DFT results

With GFN1-xTB (tight binding), we obtain for GeC [P3m1] a C33 of 350.5 GPa, a C44 of 94.12 GPa, a ν_VRH of 0.223, an empirical Vickers hardness estimate of 16.41 GPa, a longitudinal wave velocity of the polycrystalline aggregate of 7.343 km s⁻¹ and an aggregate shear-wave velocity VS of 4.383 km s⁻¹.

With PBE, we obtain for ordered Ge2.5Si0.5N4 [#6] (uniaxial strain ε = +2.25% along [010]) a uniaxial stress (tension positive) of 7.910 GPa.

Calculations on ordered CuGa0.5Al0.5O2 [#164] (+1% biaxial strain parallel to (0001)) with SevenNet-l3i5 (machine-learned potential) yield a strain energy of 1.813 meV atom⁻¹ and an average in-plane normal stress (+ tensile, − compressive) of 2.654 GPa.

Calculations on the zirconium bromide ZrBr4 [#13] (under biaxial strain of +3% in the (001) plane, other dimensions fixed) with rev-vdW-DF2 (remark: doubtful) yield an average electron effective mass of 2.93 mₑ.

Calculations on the cadmium lanthanum tantalum nitride Cd2LaTaN4 [#119] (at 6 gigapascals) with PBEsol yield a density of electronic states g(E) within roughly 0.2 eV on either side of the Fermi level of 0.069 states/eV per atom.

Calculations on Al3As2Sb [#156] (under biaxial strain of +1.5% in the (10-10) plane, other dimensions fixed) with r²SCAN+rVV10 yield a harmonic mean of the directional hole effective masses of 0.249 mₑ, a strain energy of 5.616 meV atom⁻¹ and an average in-plane normal stress (+ tensile, − compressive) of 2.376 GPa.

With MACE-MPA-0 (machine-learned potential), we obtain for fluorite-type Sn2Pt [#225] a G_VRH of 23.66 GPa, an aggregate Young's modulus Y (VRH) of 64.87 GPa, a C11 of 132.1 GPa, a C12 of 59.40 GPa, a C44 of 17.63 GPa and a ν_VRH of 0.371.

Calculations on the tin strontium hafnium oxide SnSrHf2O6 [#123] with PBEsol (remark: doubtful) yield an average electron effective mass of 0.47 mₑ.

Calculations on the titanium manganese boride TiMn2B6 [#166] with PBEsol yield a total magnetic moment per atom of 0.35 Bohr magnetons per atom.

With rSCAN, we obtain for ordered Mg0.5Cd0.5Ga2O4 [#216] (under biaxial strain of +2% in the (001) plane, other dimensions fixed) a theoretical VBM–CBM gap of 2.41 eV.

With PBE, we obtain for a two-dimensional structure of Y2Te2Se an ionization potential of 5.56 eV.

With PET-OMat-S (machine-learned potential), we obtain for TaW [Cmmm] (+2.4% biaxial strain in the (001) plane, other dimensions held) (remark: without LO-TO splitting) a highest Γ-point phonon frequency of 165 1/cm.

With PET-MAD-S 1.6 (machine-learned potential), we obtain for the yttrium scandium nitride YSc4N5 [#71] a volume per atom of 12.0 Å^3/atom.

Calculations on ordered AlAs0.5Sb0.5 [#115] (P222-type ordering) with SevenNet-0 (machine-learned potential) yield a volume per atom of 26.5 Å^3/atom.

Calculations on MoVTi2Se8 [P2/m] (on the lattice of MoVSn2Se8) with PBE yield a theoretical VBM–CBM gap of 0.00 eV.

Calculations on HfZr2Nb2O10 [R-3m] (-1% biaxial strain in the (0001) plane) with PBE yield a strain energy of 1.547 meV atom⁻¹ and an average in-plane normal stress (+ tensile, − compressive) of -2.518 GPa.

Measurements on Ge3N4 (phase not stated) find a formation enthalpy of -68.2 kJ/mol (298 K). Calculations on Ge3N4 [#220] with PBE yield a formation energy per atom of 0.12 eV/atom.

Calculations on Sr2VSnS6 [P-3m1] with PBEsol yield a formation energy per atom of -1.09 eV/atom.

Calculations on ordered AlP0.25Sb0.5As0.25 [#25] (at 4 gigapascals) with PET-MAD-S 1.6 (machine-learned potential) yield a volume per atom of 24.0 Å^3/atom.

Calculations on a sheet of Hg2ClBr3 with PBE yield an ionization potential of 7.29 eV.

Calculations on spinel Sn3N4 with PBE+D3 (remark: doubtful: it includes the strain energy of another functional's geometry) yield a structural energy difference relative to the P31c form of -131.5 meV atom⁻¹.

Calculations on a sheet of MoReS4 (-1.5% biaxial strain in its plane) with LDA yield a density of electronic states g(E) within roughly 0.2 eV on either side of the Fermi level of 0.455 states/eV per atom, a strain energy of 4.534 meV atom⁻¹ and an average in-plane stress σ2D (+ tensile, − compressive) of -2.069 N/m.

Measurements on WNiO4 (P2/c) find an ordered moment of 2.25 μB (for Ni, by neutron diffraction, on a single crystal). With r2SCAN, we obtain for monoclinic WNiO4 (uniaxial strain ε = -1.2% along [001]) a largest on-site spin moment of 1.664 Bohr magnetons, a strain energy of 1.299 meV atom⁻¹ and a uniaxial stress (tension positive) of -3.019 GPa.

With GLLB-SC, we obtain for ordered K0.5Na0.5HTe [#6] (uniaxial strain ε = +3.6% along [010]) a theoretical VBM–CBM gap of 4.33 eV.

Experiment gives TiN (Fm-3m) a volume of 9.51 Å³/atom (diffraction). With SCAN, we obtain for the titanium nitride TiN [#216] a volume per atom of 12.0 Å^3/atom.

With SevenNet-l3i5 (machine-learned potential), we obtain for the barium strontium copper oxide BaSrCuO3 [#44] (under biaxial strain of -2.25% in the (001) plane, other dimensions fixed) a strain energy of 10.89 meV atom⁻¹ and an average in-plane normal stress (+ tensile, − compressive) of -5.041 GPa.

Calculations on the yttrium aluminum cobalt oxide Y2AlCoO6 [#187] with PBE (remark: not the ground state) yield a density of electronic states g(E) within roughly 0.2 eV on either side of the Fermi level of 0.384 states/eV per atom, a spin polarisation in the vicinity of the Fermi level of -84.33 % and a largest on-site spin moment of 1.598 Bohr magnetons.

With MACE-MPA-0 (machine-learned potential), we obtain for Sc3InO6 [R3] a frequency of the lowest Γ-point optical mode (negative values denote imaginary frequencies) of 158.6 1/cm.

With PET-OMAD-S (machine-learned potential), we obtain for the magnesium cadmium tungsten telluride Mg2CdWTe6 [#225] a formation energy per atom of 0.41 eV/atom.

Calculations on the strontium iron hydride Sr2FeH6 [#225] with MACE-MPA-0 (machine-learned potential) yield a frequency of the lowest Γ-point optical mode (negative values denote imaginary frequencies) of 136.5 1/cm.

With MACE-MPA-0 (machine-learned potential), we obtain for GeSn6C [Pm] a bulk modulus B0 of 40 GPa.

Experimentally, unstrained NaOH (Cmcm) has a density of 2.03 g/cm³. Calculations on monoclinic NaOH (uniaxial strain ε = +1.6% along [001]) with PBE yield a lattice parameter along the a axis of 3.434 Å, a lattice constant b of 3.419 Å, a c-axis lattice parameter of 6.062 Å, a density ρ of 1.950 g cm⁻³, an avg. NN distance rNN of 1.427 Å and a shortest bond length from O to its first coordination sphere of 0.973 Å.